vdW-DF2 gives SrCu2O2 (I4_1/amd, no. 141) a lattice constant a of 5.697 angstrom and a cell parameter along the c axis of 9.979 angstrom. When it is measured, a = 5.469, c = 9.826 Å (powder).
r2SCAN+D4 predicts that layered perovskite neodymium dititanate has a lattice constant a of 7.660 angstrom, a lattice constant b of 5.476 angstrom, a cell parameter along the c axis of 13.061 angstrom and a beta of 98.51 deg. As measured, it has a = 7.67, b = 5.46, c = 12.99 Å (on the paper's own axes).
r2SCAN with independent particles and HSE06's gap, where absorption reaches 1 per μm predicts that La4Cu6MnS10 (P-1, no. 2) (at the r2SCAN geometry) has a calculated optical band gap of 2.67 eV.
PBE0 predicts that Re2C (P6_3/mmc, no. 194) has a ΔE_f of -0.14 eV atom⁻¹.
vdW-DF-cx gives CuMnO2 (C2/m) a spin moment per Mn atom of 3.08 μ_B. When it is measured, the ordered moment is 3.03 μB (for Mn, 4 K, neutron powder diffraction).
r2SCAN+rVV10 predicts that rock-salt manganese(II) oxide (Fm-3m, no. 225) has a ΔE_f of -1.92 eV atom⁻¹. Measurements on it find a formation enthalpy of -385.2 kJ/mol (powder, tabulated thermochemical value).
HSE06 gives SrMgSnSe4 (Fdd2) a lattice constant a of 21.941 angstrom, a lattice constant b of 22.186 angstrom and a cell parameter along the c axis of 13.473 angstrom. When SrMgSnSe4 (Fdd2) is measured, a = 21.76, b = 21.858, c = 13.406 Å (293 K, diffraction, on the paper's own axes).
BLYP predicts that cubic europium titanate has a bulk elastic modulus of 167 GPa. In experiments on it, the bulk modulus is 180.9 GPa (cubic perovskite, powder, 300 K, high-pressure x-ray diffraction).